| Formula | Space group | System | Functional | Remark | Result | expt. |
|---|---|---|---|---|---|---|
| CaB<sub>2</sub>Te<sub>4</sub> | I4/m | - | HSE06 | - | cell volume per atom 28 Å³ per atom | - |
| Li<sub>8</sub>SnGeO<sub>8</sub> | Amm2 | - | PBEsol | - | formation energy from the elements -2.0 eV per atom | - |
| InGaTeS | Pm | Pm ordered phase, 100% dissimilar pairs | HSE06+D3 | - | cell volume per atom 29 Å³ per atom | - |
| SeS | P1 | - | rev-vdW-DF2 | doubtful: it relaxed to a cell whose proportions differ from the given one's by over 8% | calculated VBM–CBM gap 1.1 eV | - |
| Cu<sub>2</sub>PbAs<sub>2</sub> | I-42d | - | r²SCAN | - | formation energy from the elements 0.2 eV per atom | - |
| Cr<sub>3</sub>GaHfSe<sub>8</sub> | R3m | up-up-down spin configuration | HSE06 | - | largest atomic spin magnetic moment 3.047 μ_B | - |
| Mg<sub>4</sub>SiGe<sub>3</sub>P<sub>2</sub>As<sub>6</sub> | P1 | uniaxial [001] strain of +1.5% | r²SCAN | - | CBM effective mass 0.30 m₀ | - |
| Mg3Hg2Se5 | R3m | - | PBEsol | - | formation energy from the elements -0.8 eV per atom | - |
| scrutinyite-type SnO<sub>2</sub> | - | under biaxial strain of -4.5% in the (100) plane, other dimensions fixed | optB88-vdW | - | reciprocal of the direction-averaged inverse hole effective mass 1.477 m₀ | - |
| C<sub>6</sub>N<sub>6</sub>S<sub>3</sub> | P2<sub>1</sub>/m | - | rVV10 | - | CBM effective mass 2.55 m₀ | - |
| Hg<sub>2</sub>GeSe<sub>4</sub> | I-42m | - | HSE06 | - | cell volume per atom 29 Å³ per atom | Hg2GeSe4 (I-4): volume = 25.93 Å³/atom (diffraction) |
| 1T-SnS<sub>2</sub> | - | - | rVV10 | - | calculated VBM–CBM gap 1.5 eV | band gap = 2.28 eV (single crystal, 300 K, indirect, XPS and IPES) |
| C14 TiCr<sub>2</sub> | P6<sub>3</sub>/mmc | P = 3 GPa | PBEsol | - | cell volume per atom 13 Å³ per atom | TiCr2 (P63/mmc) at ambient pressure: volume = 14.05 Å³/atom (diffraction) |
| C<sub>6</sub>H<sub>14</sub>Cl<sub>4</sub>CoP<sub>2</sub> | P2<sub>1</sub>/c | - | r2SCAN+rVV10 | - | largest atomic spin magnetic moment 2.534 μ_B | - |
| Sr2MnZnO2SeS | P3m1 | - | HSE06 | - | largest atomic spin magnetic moment 4.456 μ_B | - |
| CsRb<sub>2</sub>CoO<sub>4</sub> | I-4m2 | - | HSE06 | - | calculated VBM–CBM gap 1.2 eV | - |
| Ti<sub>2</sub>Cr<sub>2</sub>CN<sub>3</sub> | Cmm2 | - | HSE06 | - | net magnetic moment μ 0.0 Bohr magnetons per atom | - |
| monoclinic C12H8AgN5O3 | C2 | at 1 GPa | r2SCAN+D3(BJ) | - | lattice constant a 26.82 Å; lattice parameter b 6.285 Å; lattice constant c 3.474 Å; mass density 2.154 g/cm3; avg. NN distance r<sub>NN</sub> 1.193 Å; minimum distance from H to its nearest neighbors 1.079 Å | - |
| Sc<sub>2</sub>S<sub>2</sub>Se | R3m | - | HSE06+D3(BJ) | - | CBM effective mass 0.54 m₀ | - |
| Ca<sub>2</sub>Al<sub>2</sub>Se<sub>5</sub> | P-3m1 | - | PBEsol+D3(BJ) | - | cell volume per atom 24 Å³ per atom | - |
| C<sub>2</sub>H<sub>10</sub>N<sub>2</sub>O<sub>5</sub> | P2<sub>1</sub>2<sub>1</sub>2 | +2.4% (100) biaxial strain | rVV10 | - | cell volume per atom 8 Å³ per atom | unstrained C2H10N2O5 (P21212): volume = 8.30 Å³/atom (diffraction) |
| Cu<sub>2</sub>Tl<sub>2</sub>SiGeSe<sub>8</sub> | C2 | - | SevenNet-0+D3(BJ) (machine-learned potential) | - | lowest ω<sub>opt</sub>(Γ) (< 0 if imaginary) 31.23 cm^-1 | - |
| KWOsO<sub>6</sub> | P312 | - | LDA | - | calculated VBM–CBM gap 0.0 eV | - |
| Cd<sub>3</sub>Hg<sub>2</sub>S<sub>3</sub>Te<sub>2</sub> | I-4m2 | +2.4% [001] uniaxial strain, lateral dimensions fixed | SOGGA11 | - | strain energy per atom 1.764 meV/atom; uniaxial stress (tension positive) 1.109 GPa | - |
| BiNSe<sub>2</sub>F<sub>6</sub> | Cmmm | - | HLE17 | - | calculated lowest direct band-gap energy E<sub>dir</sub> 1.367 eV | - |
| ScSb<sub>2</sub> | P4/nmm | - | PBEsol | - | cell volume per atom 24 Å³ per atom | - |
| CsB<sub>3</sub>S<sub>5</sub> | P1 | - | r²SCAN | - | CBM effective mass 1.09 m₀ | - |
| Hg<sub>2</sub>MgSeTe<sub>2</sub> | P3m1 | - | PET-MAD-S 1.6 (machine-learned potential) | - | elastic stiffness c44 11.29 GPa; VRH Poisson's ratio 0.358; speed of sound (longitudinal, polycrystalline) 3.011 km/s; S-wave velocity of the polycrystalline material 1.417 km/s; θ<sub>D</sub> from elastic constants 148.8 K | - |
| Mg3Zn3Se5Te | P3m1 | - | PBEsol | - | calculated VBM–CBM gap 0.7 eV | - |
| Pb<sub>3</sub>Sn<sub>3</sub>S<sub>4</sub>Se<sub>2</sub> | P3m1 | - | MS0 | doubtful: the gap is so narrow that the bands may be inverted | CBM effective mass 0.31 m₀ | - |
| Ga<sub>7</sub>P<sub>3</sub>As<sub>3</sub>Sb | Imm2 | - | r²SCAN | - | CBM effective mass 0.09 m₀ | - |
| CaWS<sub>4</sub> | I4<sub>1</sub>/a | - | PET-MAD-S 1.6 (machine-learned potential) | - | elastic stiffness c44 15.82 GPa; VRH Poisson's ratio 0.329; speed of sound (longitudinal, polycrystalline) 4.047 km/s; S-wave velocity of the polycrystalline material 2.044 km/s; θ<sub>D</sub> from elastic constants 236.3 K | - |